Calculated properties

tetragonal Ni3P / r2SCAN meta-GGA / zero-point volume expansion: 0.61 % of volume / average atomic volume at room temperature: 10.77 Å³/atom / density at room temperature: 7.98 g/cm3 / static bulk modulus: 220 GPa / bulk modulus K at T = 0 K: 214 GPa / bulk modulus K at room temperature: 208 GPa; vs measured: volume = 10.98 Å³/atom (diffraction), density = 7.7 g/cm³ (Fe3P type, 298 K), bulk modulus = 195 GPa (schreibersite, 298 K, isothermal, 3rd-order Birch-Murnaghan fit, powder and single-crystal data combined, synchrotron XRD compression)
FeSi-type MnSi / r2SCAN meta-GGA / zero-point volume expansion: 0.65 % of volume / average atomic volume at room temperature: 11.96 Å³/atom / density at room temperature: 5.76 g/cm3 / static bulk modulus: 178 GPa / bulk modulus K at T = 0 K: 173 GPa / bulk modulus K at room temperature: 169 GPa; vs measured: volume = 11.82 Å³/atom (diffraction), density = 5.9 g/cm³ (288 K), bulk modulus = 164 GPa
Zr2InN (P63/mmc, no. 194) / r2SCAN meta-GGA / zero-point volume expansion: 0.45 % of volume / average atomic volume at room temperature: 17.64 Å³/atom / density at room temperature: 7.33 g/cm3 / static bulk modulus: 142 GPa / bulk modulus K at T = 0 K: 139 GPa / bulk modulus K at room temperature: 137 GPa; vs measured: density = 7.53 g/cm³ (hexagonal, X-ray density)
MoNi3 (Pmmn, no. 59) / r2SCAN meta-GGA / zero-point volume expansion: 0.42 % of volume / average atomic volume at room temperature: 11.65 Å³/atom / density at room temperature: 9.70 g/cm3 / static bulk modulus: 254 GPa / bulk modulus K at T = 0 K: 249 GPa / bulk modulus K at room temperature: 244 GPa; vs measured: volume = 11.90 Å³/atom (diffraction)
L12 Fe3Ga / r2SCAN meta-GGA / zero-point volume expansion: 0.57 % of volume / average atomic volume at room temperature: 12.23 Å³/atom / density at room temperature: 8.05 g/cm3 / static bulk modulus: 167 GPa / bulk modulus K at T = 0 K: 162 GPa / bulk modulus K at room temperature: 156 GPa; vs measured: volume = 12.45 Å³/atom (diffraction)
fluorite-type CoSi2 (Fm-3m) / r2SCAN meta-GGA / zero-point volume expansion: 0.64 % of volume / average atomic volume at room temperature: 12.64 Å³/atom / density at room temperature: 5.04 g/cm3 / static bulk modulus: 197 GPa / bulk modulus K at T = 0 K: 192 GPa / bulk modulus K at room temperature: 189 GPa; vs measured: volume = 12.87 Å³/atom (diffraction), density = 4.94 g/cm³ (fluorite, pycnometry); CoSi2 (Fm-3m): bulk modulus = 158 GPa (298 K, 660 Å film on Si(100), from fitted C11 and C12, Brillouin scattering)
Ti2Ge3Si (Pmma, no. 51) / r2SCAN meta-GGA / zero-point volume expansion: 0.55 % of volume / average atomic volume at room temperature: 15.79 Å³/atom / density at room temperature: 5.99 g/cm3 / static bulk modulus: 116 GPa / bulk modulus K at T = 0 K: 114 GPa / bulk modulus K at room temperature: 111 GPa
V2B3 (Cmcm, no. 63) / r2SCAN meta-GGA / zero-point volume expansion: 0.88 % of volume / average atomic volume at room temperature: 8.32 Å³/atom / density at room temperature: 5.36 g/cm3 / static bulk modulus: 290 GPa / bulk modulus K at T = 0 K: 282 GPa / bulk modulus K at room temperature: 280 GPa; vs measured: volume = 8.41 Å³/atom (diffraction)
TaFeSi (Pnma, no. 62) / r2SCAN meta-GGA / zero-point volume expansion: 0.41 % of volume / average atomic volume at room temperature: 13.74 Å³/atom / density at room temperature: 10.67 g/cm3 / static bulk modulus: 196 GPa / bulk modulus K at T = 0 K: 193 GPa / bulk modulus K at room temperature: 191 GPa
CaCdGe (P-62m, no. 189) / r2SCAN meta-GGA / zero-point volume expansion: 0.52 % of volume / average atomic volume at room temperature: 23.36 Å³/atom / density at room temperature: 5.33 g/cm3 / static bulk modulus: 56 GPa / bulk modulus K at T = 0 K: 54 GPa / bulk modulus K at room temperature: 52 GPa
YNi4As2 (P42/mnm) / r2SCAN meta-GGA / zero-point volume expansion: 0.51 % of volume / average atomic volume at room temperature: 14.05 Å³/atom / density at room temperature: 7.99 g/cm3 / static bulk modulus: 158 GPa / bulk modulus K at T = 0 K: 155 GPa / bulk modulus K at room temperature: 150 GPa
SrPdSn3 (I4mm) / r2SCAN meta-GGA / zero-point volume expansion: 0.36 % of volume / average atomic volume at room temperature: 26.71 Å³/atom / density at room temperature: 6.84 g/cm3 / static bulk modulus: 63 GPa / bulk modulus K at T = 0 K: 62 GPa / bulk modulus K at room temperature: 60 GPa; vs measured: volume = 25.77 Å³/atom (diffraction)
tetragonal Mo5Si3 / r2SCAN meta-GGA / zero-point volume expansion: 0.38 % of volume / average atomic volume at room temperature: 14.32 Å³/atom / density at room temperature: 8.17 g/cm3 / static bulk modulus: 254 GPa / bulk modulus K at T = 0 K: 251 GPa / bulk modulus K at room temperature: 247 GPa; vs measured: volume = 14.17 Å³/atom (diffraction), density = 8.2 g/cm³ (D8m), bulk modulus = 242 GPa (single crystal, average of single-crystal elastic constants)
LaPt2B (P6222, no. 180) / r2SCAN meta-GGA / zero-point volume expansion: 0.34 % of volume / average atomic volume at room temperature: 17.93 Å³/atom / density at room temperature: 12.50 g/cm3 / static bulk modulus: 134 GPa / bulk modulus K at T = 0 K: 131 GPa / bulk modulus K at room temperature: 126 GPa; vs measured: volume = 17.38 Å³/atom (diffraction)
A15 Nb3Te / r2SCAN meta-GGA / zero-point volume expansion: 0.32 % of volume / average atomic volume at room temperature: 18.44 Å³/atom / density at room temperature: 9.15 g/cm3 / static bulk modulus: 175 GPa / bulk modulus K at T = 0 K: 173 GPa / bulk modulus K at room temperature: 170 GPa
CuAu-I-type MnPd / r2SCAN meta-GGA / zero-point volume expansion: 0.47 % of volume / average atomic volume at room temperature: 14.88 Å³/atom / density at room temperature: 9.00 g/cm3 / static bulk modulus: 141 GPa / bulk modulus K at T = 0 K: 138 GPa / bulk modulus K at room temperature: 133 GPa; vs measured: volume = 14.84 Å³/atom (diffraction)